LuNiBe2Si (I4mm) by r²SCAN → magnetization M 0.00 μB per atom
AuInSe2 (Ibam) by r2SCAN+rVV10 → ρ 7.38 g/cc, energy relative to the most stable decomposition products 5 meV per atom, cohesive energy per atom 3.40 eV per atom
CeRhAs (P-6m2) by r²SCAN → atomic volume 20.1 Å³ per atom; vs experiment: CeRhAs (Pnma): volume 19.92 Å³/atom (diffraction)
Ba<sub>2</sub>CoSbO<sub>6</sub> (P-6m2) by r2SCAN+U → ΔH<sub>f</sub> -2.23 eV per atom
CsCoO<sub>2</sub> (I-42d) by HSE → largest site-resolved magnetic moment 2.83 μ_B, spontaneous magnetization 0.00 T, energetic preference for ferromagnetism over the lowest-lying alternative ordering -218 meV per magnetic atom; vs experiment: CsCoO2 (Cmce): ordered moment 2.628 μB (for Co, 300 K, neutron powder diffraction)
manganese(II) oxide (Pbca) by PBE+U → magnetization M 0.00 μB per atom
Ba<sub>2</sub>AuSb (Fm-3m) by r²SCAN → ρ 6.97 g/cc, energy relative to the most stable decomposition products 3 meV per atom, cohesive energy per atom 3.63 eV per atom
Sc2Zr5O13 (P1) by GGA-PBE → ρ 5.37 g/cc, energy relative to the most stable decomposition products 34 meV per atom, cohesive energy per atom 7.41 eV per atom; vs experiment: Sc2Zr5O13 (R-3): density 5420 kg/m³, or 5.42 g/cm³
Th2N2Te3 (Immm) by r2SCAN+rVV10 → magnetization M 0.00 μB per atom
TcAl (P4/mmm) by r²SCAN → largest site-resolved magnetic moment 1.10 μ_B, spontaneous magnetization 0.00 T, magnitude of the spin polarization at the Fermi level 0.0 %, energetic preference for ferromagnetism over the lowest-lying alternative ordering -14.4 meV per magnetic atom
Na<sub>2</sub>CrCl<sub>4</sub> (P2<sub>1</sub>/c) by r2SCAN+U fit to orders → magnon bandwidth from energy mapping 2 meV, paramagnetic Curie temperature θ<sub>p</sub> by total-energy mapping of magnetic orders -4 K, magnon speed from a fit to the energies of magnetic configurations 0.6 km s⁻¹, molecular-field Néel point (fit to ordered spin states) 10 K
calcium metatantalate (R3) by r2SCANh → ΔH<sub>f</sub> -3.22 eV per atom
ScNiGa (P-62m) by r²SCAN → G 45 GPa, Young's modulus 120 GPa
ordered In<sub>0.5</sub>Al<sub>0.5</sub>N (Cm) by r²SCAN → ρ 5.53 g/cc, energy relative to the most stable decomposition products 28 meV per atom, cohesive energy per atom 4.73 eV per atom
CsBaSb (Pnma) by r2SCAN+rVV10 → ρ 4.59 g/cc, energy relative to the most stable decomposition products -44 meV per atom, cohesive energy per atom 2.95 eV per atom
ordered Na<sub>0.5</sub>Li<sub>0.5</sub>FeTe<sub>2</sub> (I-42m) by r2SCAN+rVV10 → atomic volume 30.7 Å³ per atom
Sr2CoRuO6 (C2/m) by r²SCAN → largest site-resolved magnetic moment 2.83 μ_B, spontaneous magnetization 0.00 T
Ni3IrO6 (R3) by r2SCAN+U → largest site-resolved magnetic moment 1.59 μ_B, spontaneous magnetization 0.35 T
LiTl<sub>2</sub>TaTe<sub>4</sub> (I-42m) by r2SCAN+rVV10 → K<sub>0</sub> 24 GPa
LuAgTe<sub>2</sub> (P3m1) by HSE → theoretical E<sub>g</sub> 1.71 eV
AcBiTe (Pnma) by r²SCAN → atomic volume 35.9 Å³ per atom
Sc6FeHg2 (P-62m) by GGA-PBEsol → ρ 6.49 g/cc, Fermi-level density of states 1.80 per eV per atom
CdPdCl<sub>6</sub> (C2) by r2SCAN+rVV10 → atomic volume 24.6 Å³ per atom
CaMn<sub>2</sub>O<sub>4</sub> (P2<sub>1</sub>/m) by r2SCAN+U+rVV10 → spontaneous magnetization 0.00 T, energetic preference for ferromagnetism over the lowest-lying alternative ordering -51 meV per magnetic atom
cubic perovskite cesium germanium chloride by r2SCAN+rVV10 → magnetization M 0.00 μB per atom
Au<sub>4</sub>P<sub>2</sub>S<sub>6</sub> (C2) by optB86b-vdW → atomic volume 21.0 Å³ per atom
ordered TaW<sub>0.5</sub>Mo<sub>1.5</sub>P (C2) by GGA-PBEsol → atomic volume 14.8 Å³ per atom
AgF₃Mn (Pnma) by r²SCAN → ΔH<sub>f</sub> -2.21 eV per atom
CsPdRuF<sub>6</sub> (Imma) by r²SCAN → atomic volume 17.1 Å³ per atom
Ba<sub>3</sub>Fe<sub>4</sub>WO<sub>12</sub> (P312) by r2SCAN+U → largest site-resolved magnetic moment 3.70 μ_B, spontaneous magnetization 0.00 T, energetic preference for ferromagnetism over the lowest-lying alternative ordering -276.4 meV per magnetic atom
Cs<sub>2</sub>CaSi<sub>4</sub> (P2<sub>1</sub>/m) by HSE → theoretical minimum direct energy gap 2.27 eV
CuSi<sub>2</sub>N<sub>3</sub> (Cmc2<sub>1</sub>) by r2SCANh → ΔH<sub>f</sub> -0.90 eV per atom